{"compound": "PdCoSi2", "space_group": "Pmc2_1, No. 26", "method": "PET-OMat-S (machine-learned potential)", "lowest ω_opt(Γ) (< 0 if imaginary) [1/cm]": 113.9}
{"compound": "2H-TaS2", "space_group": "P63/mmc", "system": "+3% biaxial strain in the (0001) plane, other dimensions held", "method": "MS1", "mean density of states in a window of roughly ±0.2 eV centred on E_F [states/eV per atom]": 0.856}
{"compound": "Pt3SeS3Te2", "space_group": "P3m1, No. 156", "system": "+1.2% biaxial strain in the (0001) plane", "method": "optB88-vdW", "calculated band gap [eV]": 0.00}
{"compound": "Nb2MgB6", "space_group": "P6/mmm, No. 191", "method": "HSE06", "mean density of states in a window of roughly ±0.2 eV centred on E_F [states/eV per atom]": 0.135, "G_VRH [GPa]": 249.6, "aggregate Young's modulus Y (VRH) [GPa]": 567.5, "elastic stiffness coefficient c11 [GPa]": 638.3, "elastic stiffness coefficient c12 [GPa]": 77.41, "elastic stiffness coefficient c13 [GPa]": 109.6}
{"compound": "MnPt5", "space_group": "Cmmm", "system": "-2% biaxial strain in the (010) plane", "method": "PET-OMat-S (machine-learned potential)", "lowest ω_opt(Γ) (< 0 if imaginary) [1/cm]": 86.49}
{"compound": "Mg3ZnSe4", "space_group": "Amm2", "system": "-1% biaxial strain in the (010) plane", "method": "r²SCAN", "lattice constant a [Å]": 4.159, "lattice constant b [Å]": 10.25, "c-axis lattice parameter [Å]": 9.859, "mass per unit volume [g/cc]": 3.590, "mean NN distance [Å]": 2.502, "shortest Se–neighbor distance in the first coordination shell [Å]": 2.460}
{"compound": "ZnCaSrTe3", "space_group": "Cmcm, No. 63", "method": "HISS", "electron effective mass m* [m_0]": 0.33}
{"compound": "Mn3Mg3Se4Te2", "space_group": "P3m1, No. 156", "system": "+3% biaxial strain in the (0001) plane, other dimensions held", "method": "CHGNet 0.3.0+D3(BJ) (machine-learned potential)", "remark": "not the ground state", "E_strained − E_unstrained [meV per atom]": 12.22, "mean in-plane stress σ_∥ (positive = tensile) [GPa]": 2.402}
{"compound": "AlBAsSb", "space_group": "Pmm2, No. 25", "system": "-0.5% biaxial strain in the (001) plane", "method": "PBEsol", "remark": "without LO-TO splitting", "highest phonon wavenumber at q = 0 (without LO–TO splitting) [1/cm]": 559}
{"compound": "Zn2PbTe3", "space_group": "Imm2, No. 44", "method": "GAM", "average volume per atom [Å^3/atom]": 37.3}
{"compound": "Rh2O3(II)-type In2O3", "system": "-1.5% uniaxial strain along [010]", "method": "PBEsol", "E_strained − E_unstrained [meV per atom]": 1.719, "uniaxial normal stress (compression negative) [GPa]": -2.920}
{"compound": "RbF2", "space_group": "I4/mmm", "system": "on the lattice of CsF2", "method": "HSE06", "remark": "without LO-TO splitting", "highest phonon wavenumber at q = 0 (without LO–TO splitting) [1/cm]": 439}
{"compound": "Ba6Se3TeS2", "space_group": "C2/m, No. 12", "method": "AM05", "remark": "doubtful: it includes the strain energy of another functional's geometry", "ΔE_f [eV atom⁻¹]": -1.99}
{"compound": "FeAl", "space_group": "Imma", "system": "+3% biaxial strain in the (001) plane, other dimensions held", "method": "PBEsol+DMFT", "calculated band gap [eV]": 0.00, "measured": "unstrained FeAl (Pm-3m): band gap = 0 eV (metallic, no gap)"}
{"compound": "CrMn2Ga", "space_group": "Fm-3m", "system": "-1.2% biaxial strain in the (001) plane", "method": "PET-OMat-S (machine-learned potential)", "remark": "without LO-TO splitting", "highest phonon wavenumber at q = 0 (without LO–TO splitting) [1/cm]": 277}
{"compound": "PdCoNb4Ti6", "space_group": "I4/mmm, No. 139", "system": "+1.5% biaxial strain in the (110) plane", "method": "MACE-MPA-0 (machine-learned potential)", "lowest ω_opt(Γ) (< 0 if imaginary) [1/cm]": 70.39}
{"compound": "AlIn3N4", "space_group": "P-43m", "method": "PBE0", "calculated band gap [eV]": 2.20}
{"compound": "Ag2ZnAsS4", "space_group": "I-42m", "method": "PBEsol", "lowest ω_opt(Γ) (< 0 if imaginary) [1/cm]": 48.11}
{"compound": "Bi2SrO6", "space_group": "P-31m, No. 162", "method": "r²SCAN", "average volume per atom [Å^3/atom]": 16.0, "measured": "volume = 15.77 Å³/atom (diffraction)"}
{"compound": "ordered PbS0.5Se0.5", "space_group": "R-3m, No. 166", "method": "PBEsol", "remark": "doubtful", "lattice thermal conductivity κ_L along c at room temperature [W/(m·K)]": 1.899, "directionally averaged lattice thermal conductivity at room temperature without isotope scattering [W/(m·K)]": 1.766}
{"compound": "AuRh2Zr", "space_group": "P4/mmm, No. 123", "method": "rev-vdW-DF2", "average volume per atom [Å^3/atom]": 16.1}
{"compound": "Cd3Mg3Se2Te4", "space_group": "P3m1, No. 156", "system": "-0.5% biaxial strain in the (0001) plane", "method": "LDA", "E_strained − E_unstrained [meV per atom]": 0.378, "mean in-plane stress σ_∥ (positive = tensile) [GPa]": -0.386}
{"compound": "InTa3", "space_group": "Pm-3n, No. 223", "system": "at 6 GPa", "method": "HSE06", "average volume per atom [Å^3/atom]": 18.0}
{"compound": "LaYPd2Ga2", "space_group": "P-3m1", "method": "PBEsol", "remark": "without LO-TO splitting", "highest phonon wavenumber at q = 0 (without LO–TO splitting) [1/cm]": 202}
{"compound": "half-Heusler CoTiSb", "space_group": "F-43m, No. 216", "system": "+1.5% biaxial strain in the (001) plane, other dimensions held", "method": "PBEsol", "remark": "doubtful", "electron effective mass m* [m_0]": 2.17}
{"compound": "γ-Y2Si2O7", "space_group": "P21/c", "method": "LDA", "remark": "doubtful: it includes the strain energy of another functional's geometry", "ΔE_f [eV atom⁻¹]": -3.62}
{"compound": "FeAs2O", "space_group": "Pmc2_1, No. 26", "system": "-3.6% uniaxial strain along [100]", "method": "r2SCAN+D3(BJ)", "lattice constant a [Å]": 3.374, "lattice constant b [Å]": 7.466, "c-axis lattice parameter [Å]": 5.958, "mass per unit volume [g/cc]": 4.906, "mean NN distance [Å]": 2.014, "shortest O–neighbor distance in the first coordination shell [Å]": 1.869}
{"compound": "TaNb3C4", "space_group": "I4/mmm", "method": "r²SCAN", "mean density of states in a window of roughly ±0.4 eV centred on E_F [states/eV per atom]": 0.341, "highest Gamma-point phonon wavenumber of the calculated cell [1/cm]": 599.8}
{"compound": "anti-K2NiF4-type Ca4As2O", "method": "HSE06", "calculated min. direct gap [eV]": 2.256}
{"compound": "chalcopyrite ZnSiP2", "system": "+0.8% uniaxial strain along [100]", "method": "r²SCAN", "E_strained − E_unstrained [meV per atom]": 0.395, "uniaxial normal stress (compression negative) [GPa]": 0.883}
{"compound": "B1 InAs", "system": "-3% uniaxial strain along [110]", "method": "HSE06", "remark": "doubtful", "E_strained − E_unstrained [meV per atom]": 5.144}
{"compound": "Al6Ga3ZrHf2", "space_group": "Fmmm, No. 69", "method": "LDA", "mean density of states in a window of roughly ±0.4 eV centred on E_F [states/eV per atom]": 0.321}